DFT results

When marcasite-type FeSe2 in #58 is calculated with r²SCAN (remark: without LO-TO splitting), the highest-frequency Γ mode without LO–TO splitting is 318 cm^-1.

We ran DFT-LDA on AlInSc6N8 in #111 (remark: doubtful: it includes the strain energy of another functional's geometry) and found that its enthalpy of formation is -1.71 eV/atom.

When NiPdCoMn in #25 (-1% biaxial strain in the (010) plane) is calculated with GGA-PBE, the density of states within about 0.2 eV of the Fermi energy is 0.712 states/eV per atom, the ⟨v_F⟩ is 3.155 10⁵ m/s, the near-E_F spin polarization is -55.53 %, the maximum site-projected spin moment is 3.587 μB, the energy difference ΔE with respect to the unstrained lattice is 0.895 meV/atom and the mean in-plane stress (negative in compression) is -1.794 GPa.

We ran WC on LaLu2ScO6 in P3m1 and found that its effective mass of electrons is 1.27 m0.

When In2Te5 in I4/m is calculated with r2SCAN+D4, the theoretical E_g^dir is 1.315 eV.

We ran GLLB-SC on GeSiO4 in #44 (at 5 GPa) (remark: doubtful) and found that its harmonic average of the effective mass of holes over crystal directions is 2.326 m0.

We ran GGA-PBEsol on AuAlO2 in R-3m and found that its effective mass of electrons is 0.58 m0.

Experimentally, CuGaO2 (delafossite) has an optical gap of 3.6 eV (direct absorption edge). When CuGaO2 in P4mm is calculated with optB86b-vdW+U, the theoretical electronic band gap is 0.00 eV.

We ran GGA-PBE on Zn2CdMgO4 in #156 (+2.25% biaxial strain in the (11-20) plane) and found that its volume is 13.7 Å3/atom.

We ran GGA-PBEsol on NiPtV in #47 (-3% biaxial strain in the (001) plane) and found that its cell parameter a is 2.577 Å, its lattice parameter b is 3.484 Å, its lattice parameter c is 8.185 Å, its volumetric mass density is 13.78 g/cm3, its average nearest-neighbor distance ⟨d_NN⟩ is 2.517 Å and its smallest first-neighbour distance of nickel is 2.443 Å.

As measured, MnSe (P63mc) has a volume of 24.70 Å³/atom (diffraction). We ran PET-OMat-S (machine-learned potential) on MnSe in #166 and found that its volume is 19.9 Å3/atom.

When ZrPbSc2O6 in #31 is calculated with GGA-PBE, the volume is 12.8 Å3/atom.

We ran GGA-PBE on PtNi4 in C2/m (spins alternating (010) planes) (remark: doubtful) and found that its density of states within about 0.4 eV of the Fermi energy is 1.976 states/eV per atom.

As measured, BP (F-43m) has a smallest direct gap of 4.25 eV (film, photo- and electroreflectance). When BP in #186 (on the lattice of BAs) is calculated with HSE, the theoretical E_g^dir is 3.421 eV.

We ran GGA-PBEsol on Cd2BaP2 in #164 and found that its volume is 25.0 Å3/atom.

In the lab, GeO2 (P42/mnm) shows an optical gap of 5.35 eV (rutile, direct-allowed transition). When rutile GeO2 in #136 (started as rutile) is calculated with GW (G0W0 from LDA), the theoretical electronic band gap is 3.38 eV.